DFT-r2SCAN run on c-boron phosphide, for T = 300 K finished: lattice thermal conductivity (k_L) = 470 W/(m K), isotopically pure lattice thermal conductivity = 520 W/(m K), κ_lat (grain size 100 nm) = 100 W/(m K), phonon thermal diffusivity = 230 mm²/s, constant-volume heat capacity = 2.07 MJ/(m³ K), heat-capacity-weighted phonon–phonon linewidth in per cent of frequency = 0.15; vs measured: thermal conductivity 490 W/(m K) (295 K, time-domain thermoreflectance)
r2SCAN+U and HSE06 run on monoclinic Ba3CaMo2O9 in C2 (remark: signs depend on the cell's orientation) finished: piezoelectric polarisation per unit strain, e34 = -0.63 C m⁻², piezoelectric polarisation per unit strain, e36 = -0.13 C m⁻²
HSE06+SOC run on trigonal MgCdTe2 in P3m1, holes in the valence band finished: thermoelectric power at 300 K and a carrier density of 1e+18 cm⁻³ = 428 μV K⁻¹, thermoelectric power at 300 K and a carrier density of 1e+19 cm⁻³ = 242 μV K⁻¹, thermoelectric power at 300 K and a carrier density of 1e+20 cm⁻³ = 116 μV K⁻¹, thermoelectric power at 300 K and a carrier density of 1e+21 cm⁻³ = 32 μV K⁻¹
HSE06+SOC run on monoclinic AgNb(PO4)2 in C2/m, holes in the valence band (remark: The holes are so heavy that they may hop rather than move in bands, which the calculation assumes) finished: thermoelectric power at 900 K and a carrier density of 1e+18 cm⁻³ = 815 μV K⁻¹, thermoelectric power at 900 K and a carrier density of 1e+19 cm⁻³ = 616 μV K⁻¹, thermoelectric power at 900 K and a carrier density of 1e+20 cm⁻³ = 418 μV K⁻¹, thermoelectric power at 900 K and a carrier density of 1e+21 cm⁻³ = 214 μV K⁻¹
r2SCAN+SOC run on tetragonal AgCuGa2Se4 in I-4, holes in the valence band (remark: The undoped crystal's own electrons and holes change the coefficient by 10 μV/K or more up to 10¹⁸ per cm³ at 600 K and up to 10¹⁹ at 900 K, and the second set's often at heavier doping and lower temperature too. Those values, of which some even have their sign reversed, hang on the gap, and on giving electrons and holes the same relaxation time. r2SCAN usually makes a gap too narrow. HSE06 gives these bands a gap of 1.28 eV) finished: thermoelectric power at 300 K and a carrier density of 1e+18 cm⁻³ = 470 μV K⁻¹, thermoelectric power at 300 K and a carrier density of 1e+19 cm⁻³ = 284 μV K⁻¹, thermoelectric power at 300 K and a carrier density of 1e+20 cm⁻³ = 146 μV K⁻¹, thermoelectric power at 300 K and a carrier density of 1e+21 cm⁻³ = 66 μV K⁻¹
DFT-r2SCAN run on α-potassium holmium tungstate finished: minimum W–O interatomic distance = 1.78 Å, minimum Ho–O interatomic distance = 2.25 Å, minimum K–O interatomic distance = 2.77 Å
DFT-r2SCAN run on monoclinic iridium diphosphide in P21/c, for T = 300 K finished: lattice thermal conductivity (k_L) = 54 W/(m K), isotopically pure lattice thermal conductivity = 54 W/(m K), κ_lat (grain size 100 nm) = 17 W/(m K), phonon thermal diffusivity = 24 mm²/s, constant-volume heat capacity = 2.23 MJ/(m³ K), heat-capacity-weighted phonon–phonon linewidth in per cent of frequency = 0.32
DFT-r2SCAN run on trigonal Na2GeTeO6 in P-31c finished: average on-site force constant of Na = 62 N/m, average on-site force constant of Ge = 448 N/m, average on-site force constant of Te = 750 N/m, average on-site force constant of O = 251 N/m
DFT-r2SCAN run on cubic Ga3AlSb4 in P-43m finished: rate of change of band-gap energy with temperature at 300 K = -0.31 meV/K, energy gap shift due to zero-point motion = -37 meV, ΔE_g at 300 K relative to the static-lattice gap = -106 meV, change in band gap from 0 to 300 K = -69 meV, average ion-clamped dielectric constant = 13.60
DFT-r2SCAN run on tetragonal Nb5S4 in I4/m finished: phonon energy ħω below which 50% of the resistivity ρ(77 K) arises = 12 meV
r2SCAN+SOC run on BiSb3Te6 in Cm (remark: The undoped crystal's own electrons and holes change the coefficient by 10 μV/K or more up to 10¹⁸ per cm³ at 300 K, up to 10¹⁹ at 600 K and up to 10²⁰ at 900 K, and the second set's often at heavier doping and lower temperature too. Those values hang on the gap, and on giving electrons and holes the same relaxation time. r2SCAN usually makes a gap too narrow. HSE06 gives these bands a gap of 0.12 eV) finished: zero-doping Seebeck coefficient at 300 K in the third most conductive principal direction = 241 μV K⁻¹, zero-doping Seebeck coefficient at 600 K in the third most conductive principal direction = 211 μV K⁻¹, zero-doping Seebeck coefficient at 900 K in the third most conductive principal direction = 168 μV K⁻¹
r2SCAN+U and HSE06 run on triclinic MoO(SO4) in P-1 finished: static dielectric constant ε_0 = 9.7